First-principles data

antiperovskite La3InN [Pm-3m] by r2SCAN meta-GGA → electrical resistivity at 300 K 40.2 μΩ·cm
PdBe4Zn [F-43m] by r2SCAN meta-GGA → electrical resistivity at 300 K 11.0 μΩ·cm
tetragonal SrMg<sub>2</sub>Pd<sub>2</sub> [I4/mmm] by DFT (PBEsol) → electrical resistivity at 300 K 6.3 μΩ·cm
trigonal YbAl<sub>2</sub>Ge<sub>2</sub> [P-3m1] by DFT (PBEsol) → electrical resistivity at 300 K 15.2 μΩ·cm
trigonal PtAuPbBi [P3m1] by r2SCAN meta-GGA → electrical resistivity at 300 K 16.9 μΩ·cm
Hf4InC2S [P-6m2] by r2SCAN meta-GGA → electrical resistivity at 300 K 16.3 μΩ·cm
Hf<sub>2</sub>AlC MAX phase [P6<sub>3</sub>/mmc] by r2SCAN meta-GGA → electrical resistivity at 300 K 15.7 μΩ·cm
rock salt ZrAs by r2SCAN meta-GGA → electrical resistivity at 300 K 41.0 μΩ·cm [observed: ZrAs (P63/mmc): resistivity 393 μΩ cm (powder, 300 K, four-lead)]
La3GaN [R-3c] by r2SCAN meta-GGA → electrical resistivity at 300 K 63.4 μΩ·cm
Heusler LiNi<sub>2</sub>Ge by r2SCAN meta-GGA → electrical resistivity at 300 K 9.7 μΩ·cm
Mg2Pt5Zn3 [Pmmm] by r2SCAN meta-GGA → electrical resistivity at 300 K 3.7 μΩ·cm
cubic Zr<sub>2</sub>TcIr [Fm-3m] by r2SCAN meta-GGA → electrical resistivity at 300 K 7.8 μΩ·cm
hexagonal CaPdCd [P-62m] by DFT (PBEsol) → electrical resistivity at 300 K 10.4 μΩ·cm
rock salt TiN [Fm-3m] by r2SCAN meta-GGA → electrical resistivity at 300 K 16.5 μΩ·cm [observed: resistivity 25 μΩ cm (rock-salt)]
ScIr2Al [Fm-3m] by DFT (PBEsol) → electrical resistivity at 300 K 6.9 μΩ·cm
hexagonal ZrBeB [P-6m2] by r2SCAN meta-GGA → electrical resistivity at 300 K 13.4 μΩ·cm
orthorhombic YPt [Cmcm] by DFT (PBEsol) → electrical resistivity at 300 K 14.8 μΩ·cm
Heusler LiAg<sub>2</sub>In by DFT (PBEsol) → electrical resistivity at 300 K 7.1 μΩ·cm
rhombohedral NiCuAl<sub>2</sub>Si<sub>2</sub> [R3m] by r2SCAN meta-GGA → electrical resistivity at 300 K 5.6 μΩ·cm
cubic LuCuZnIn [F-43m] by DFT (PBEsol) → electrical resistivity at 300 K 10.0 μΩ·cm
tetragonal ThRhAu [P4/nmm] by DFT (PBEsol) → electrical resistivity at 300 K 18.9 μΩ·cm
tetragonal CaRuGe [P4/nmm] by DFT (PBEsol) → electrical resistivity at 300 K 54.0 μΩ·cm
tetragonal Ti<sub>2</sub>Ge<sub>2</sub>SbTe [P4mm] by r2SCAN meta-GGA → electrical resistivity at 300 K 34.6 μΩ·cm
MgRh2Tl [Fm-3m] by r2SCAN meta-GGA → electrical resistivity at 300 K 5.3 μΩ·cm
rhombohedral HfTiC<sub>2</sub> [R-3m] by r2SCAN meta-GGA → electrical resistivity at 300 K 13.8 μΩ·cm
PaO2 [Fm-3m] by DFT (PBEsol) → electrical resistivity at 300 K 37.1 μΩ·cm
orthorhombic Ba<sub>3</sub>Al<sub>2</sub>Ge<sub>2</sub> [Immm] by DFT (PBEsol) → electrical resistivity at 300 K 102.6 μΩ·cm
tetragonal Ta<sub>2</sub>Te [P4/nmm] by r2SCAN meta-GGA → electrical resistivity at 300 K 243.3 μΩ·cm
CsPd2Sb2 [C2/m] by r2SCAN meta-GGA → electrical resistivity at 300 K 55.9 μΩ·cm
Zr2SiAs3 [P-4m2] by DFT (PBEsol) → electrical resistivity at 300 K 26.6 μΩ·cm
trigonal V<sub>2</sub>C [P-3m1] by DFT (PBEsol) → electrical resistivity at 300 K 29.9 μΩ·cm
L10 PdZn [P4/mmm] by r2SCAN meta-GGA → electrical resistivity at 300 K 3.9 μΩ·cm